Calculated properties

Sr$_2$FeTaO$_6$ (P2$_1$/c, no. 14) was studied in Boltzmann equation in r2SCAN+U, where its proportion of κ$_{lat}$ due to intermode phonon tunnelling at room temperature (Boltzmann transport, r²SCAN+U) equals 20.71 % and its mode-averaged phonon linewidth normalized by frequency at room temperature in r2SCAN with a Hubbard U correction equals 3.3 %.
Within r2SCAN, for the best-conducting or the mean polarisation, Ba$_5$Ir$_6$O$_{18}$ (Im-3, no. 204) (remark: above a zero of ε1 at 0.37 eV that is too damped to count) is found to have a lowest plasmon energy (best-conducting or mean polarization) of 19.31 eV.
Ca2Rh3Ge (R-3m) was studied in linear response in PBEsol, where its λ$_{ep}$ equals 0.36.
a (010)-oriented Sn$_2$Te surface (Cmcm, no. 63) was studied in r2SCAN+rVV10, where its vacuum work function equals 4.8 eV.
InSbF$_6$ (R-3, no. 148) was studied in a fit to the RPA's screening (on r2SCAN's bands), where its range-separation parameter μ equals 1.31 Å⁻¹.
Within DFT-r2SCAN, lukkulaisvaaraite (Ag$_2$Pd$_{14}$Te$_9$) is found to have an enthalpy of formation of -0.3 eV per atom.
Within DFT-r2SCAN, BaAu$_3$Si (P4/nmm, no. 129) is found to have a rigidity modulus of 25 GPa and a Young's modulus of 67 GPa.
SrMoO4 (C2/m) was studied in DFT-HSE06, where its enthalpy of formation equals -2.5 eV per atom. When SrMoO4 (I41/a) is measured, the formation enthalpy is -371.3 kcal/mol, or -2.684 eV/atom (298 K).
Al4C2SeS (I-4) was studied in DFT-r2SCAN, where its K$_0$ equals 115 GPa.
Ga2GeSe (I-42d) was studied in DD-r2SCANH with spin-orbit coupling, where its theoretical band gap E$_g$ equals 1.2 eV.
Al$_5$As$_3$S$_3$ (Cm, no. 8) (start: r²SCAN, carriers: holes) was studied in G₀W₀@r2SCAN, with spin-orbit coupling where it matters, at 300 K, where its valence-band density of states mass from G₀W₀ equals 0.70 m_e.
Within DFT-HSE06, Y4CuS3 (Pm-3m) is found to have a maximum local magnetic moment of 0.14 μB and a magnetic polarization J of 0.09 T.
Sc$_3$SiSe$_2$ (C2/c, no. 15) was studied in phonons alone in r2SCAN, at 300 K, where its r2SCAN electron mean free path at room temperature, including any spin-orbit correction equals 10.5 nm and its resistivity due to electron-phonon scattering at room temperature equals 20.18 μΩ·cm.
Within r2SCAN+rVV10, a (310)-oriented Tl$_3$In$_5$Se$_8$ surface (P422, no. 89) is found to have a surface energy σ of 0.4 J/m2.
Within DFT-r2SCAN, a (001)-oriented perrierite-type Sr$_4$Ti$_5$Si$_4$O$_{22}$ surface (C2/m, no. 12) is found to have a surface energy σ of 1.2 J/m2.
Within DFT-r2SCAN, a (0001)-oriented Mg$_3$Pd surface (P6$_3$/mmc, no. 194) is found to have a surface energy σ of 0.9 J/m2.
cinnabar (HgS) (P3221) was studied in AMSET (on r2SCAN's bands), where its μ$_n$ (photodiode) equals 25.3 cm2/V·s and its hole mobility in the photodiode equals 4.9 cm2/V·s.
Within DFT-r2SCAN, AgSeO4 (C2/c) is found to have a maximum local magnetic moment of 0.49 μB, a magnetic polarization J of 0.13 T and an energy gain of the FM state over the most stable alternative spin configuration of 4 meV per magnetic atom.
Within DFT-r2SCAN, ZnSiAsP (I2$_1$2$_1$2$_1$, no. 24) is found to have a high-frequency dielectric constant ε$_∞$ (r2SCAN) of 10.18.
Within DFT-r2SCAN, Ruddlesden-Popper Sr$_2$TiO$_4$ is found to have an a-axis lattice thermal conductivity at room temperature (r2SCAN, phonon BTE) of 6.54 W/m·K, a lattice thermal conductivity along the b axis at room temperature (BTE, r2SCAN) of 6.54 W/m·K, a lattice thermal conductivity along [001] at room temperature obtained by solving the BTE with r2SCAN force constants of 4.99 W/m·K, a phonon mean free path at 50% cumulative lattice thermal conductivity at room temperature (BTE, r2SCAN) of 10.8 nm, a directionally averaged lattice thermal conductivity κ$_l$ at room temperature for a monoisotopic composition (Peierls–Boltzmann equation, r2SCAN) of 6.04 W/m·K and a τ$_{4ph}$⁻¹/τ$_{tot}$⁻¹ for heat-carrying modes (r2SCAN-BTE, T = 300 K) of 11.4 %. Experiment gives Sr2TiO4 (I4/mmm) a thermal conductivity of 2.9 W/(m K) (film, 200 nm, along c, 295 K, time-domain thermoreflectance).
Within phonons alone in r2SCAN, at 300 K, HgPb$_4$ (R-3m, no. 166) is found to have a mean free path of conduction electrons at room temperature with the r2SCAN meta-GGA of 3.0 nm.
Within DFT-r2SCAN, Ti2V2C3 (C2/m) is found to have an enthalpy of formation of -0.8 eV per atom.
Within DFT-r2SCAN, a (001)-oriented V$_6$O$_{13}$ surface (C2/m, no. 12) is found to have a vacuum work function of 5.2 eV.
zircon-type DyAsO$_4$ was studied in r2SCANh, of the electrons alone, at long wavelengths, where its optical birefringence equals 0.108 and its refractive index n equals 1.799.
MnP-type RhGe was studied in linear response in r2SCAN, where its electron-phonon coupling constant λ (r2SCAN) equals 0.63.
Within DFT-r2SCAN, Ni6O7 (R-3) is found to have a rigidity modulus of 85 GPa and a Young's modulus of 219 GPa.
Within r2SCAN+U, CuGeO$_3$ (P2$_1$/c, no. 14) is found to have a density of 5.98 g/cm3 and an energy relative to the most stable decomposition products of 61 meV/atom. Experiment gives CuGeO3 (Pmma) a density of 5.1 g/cm³ (300 K).
MoSb$_{14}$O$_{24}$ (P1, no. 1) was studied in r2SCANh (remark: without LO-TO splitting), where its highest optical phonon frequency at Γ equals 979 cm⁻¹.
InAl$_2$P$_3$ (Cc, no. 9) was studied in a fit to the RPA's screening (on r2SCAN's bands), where its range-separation parameter μ equals 1.20 Å⁻¹.
Within DFT-PBEsol, ZrGeSb (P4/nmm) is found to have a blueshift of the highest-frequency Raman-active mode under 1% linear compression of 11.7 cm⁻¹.
a (13-1)-oriented Ta$_6$O surface (C2/m, no. 12) was studied in DFT-r2SCAN, where its surface energy σ equals 2.2 J/m2.
CuTiVS$_4$ (Pmma, no. 51) was studied in DFT-r2SCAN, where its volume per atom equals 18 Å³ per atom.